First-principles data

With BEEF-vdW, we obtain for LuCoC (P4₂/mmc) a volume of 14 Å³ per atom.

Calculations on Cr₃Ir (Pm-3n) with SevenNet-0 (machine-learned potential) yield a volume of 13 Å³ per atom. When it is measured, the volume is 12.85 Å³/atom (diffraction).

Calculations on TaRuAl (P-62m) with DFT (r2SCAN) yield a volume of 16 Å³ per atom.

With r²SCAN+SOC, we obtain for ruthenium dioxide (RuO₂) (P4₂/mnm) (+0.5% uniaxial strain along [100]) a volume of 10 Å³ per atom. Measurements on unstrained RuO2 (P42/mnm) find a volume of 10.45 Å³/atom (diffraction).

Calculations on SrHgSn (P6₃mc) (-2% uniaxial strain along [0001]) with DFT (PBEsol) yield a volume of 28 Å³ per atom.

Calculations on Hf₂Nb₅ (R-3m) with r²SCAN+rVV10 yield a volume of 19 Å³ per atom.

With DFT (PBEsol), we obtain for MoRu (Pmma) a volume of 14 Å³ per atom.

Calculations on Mg2Zn2SSe3 (Pmm2) with DFT (PBEsol) yield a volume of 23 Å³ per atom.

With mBEEF, we obtain for Ag₃Al (R-3m) a volume of 17 Å³ per atom.

With DFT (PBEsol), we obtain for MgAl2Se4 (I-42m) (+3% biaxial strain in the (001) plane) a volume of 25 Å³ per atom.

With PET-OMat-S (machine-learned potential), we obtain for SrCeHg₂ (P4/mmm) a volume of 30 Å³ per atom.

With PET-MAD-S 1.6+D3(BJ) (machine-learned potential), we obtain for Ba₄AsSe₂Cl (P2/m) a volume of 36 Å³ per atom.

With DFT (PBEsol), we obtain for NbTaMo₄ (Cmm2) a volume of 16 Å³ per atom.

Calculations on SrLaZn₂Ga₂ (P-3m1) with DFT (r2SCAN) yield a volume of 24 Å³ per atom.

Calculations on Sc₂ZnCdSn₂ (Amm2) with PET-MAD-S 1.6 (machine-learned potential) yield a volume of 21 Å³ per atom.

With DFT (LDA), we obtain for Hf2ZrS3Se3 (P3m1) (at 0.5 GPa) a volume of 22 Å³ per atom.